Simulation summary

r2SCAN+rVV10 run on Na2VO3 (#62) finished: average volume per atom = 11.9 Å^3/atom
r2SCAN+U run on Cu3MgFe2O8 (#12) finished: average volume per atom = 10.3 Å^3/atom
r2SCAN+rVV10 run on Ag3Hg2Ga3Te8 (#81) finished: average volume per atom = 31.3 Å^3/atom
r²SCAN run on PtN2 (#205) finished: average volume per atom = 9.3 Å^3/atom
r2SCAN+rVV10 run on Ga2AlAsTe2Se (#8) finished: average volume per atom = 27.2 Å^3/atom
PBEsol run on Hf5MoN6 (#12) finished: average volume per atom = 11.2 Å^3/atom
r²SCAN run on Ca2Pd3Al (#166) finished: average volume per atom = 18.9 Å^3/atom
r2SCAN+U run on BiMn16Si15O48 (#1) finished: average volume per atom = 11.8 Å^3/atom
r²SCAN run on Ni7GeAs2 (#62) finished: average volume per atom = 12.2 Å^3/atom
r2SCAN+rVV10 run on K2GeTe4 (#14) finished: average volume per atom = 36.7 Å^3/atom [observed: volume = 37.42 Å³/atom (diffraction)]
r²SCAN run on TaFe (#166) finished: average volume per atom = 14.6 Å^3/atom
r2SCAN+rVV10 run on Ca3Bi2Te6 (R-3m) finished: average volume per atom = 33.5 Å^3/atom
r2SCAN+rVV10 run on Ag2GaAlSe4 (I-4) finished: average volume per atom = 24.4 Å^3/atom
r²SCAN run on MnPt5 (#12) finished: average volume per atom = 15.1 Å^3/atom
r2SCAN+rVV10 run on Er4Sb3Se (R-3m) finished: average volume per atom = 27.0 Å^3/atom
r²SCAN run on Ba3Ir2O7 (I4/mmm) finished: average volume per atom = 14.4 Å^3/atom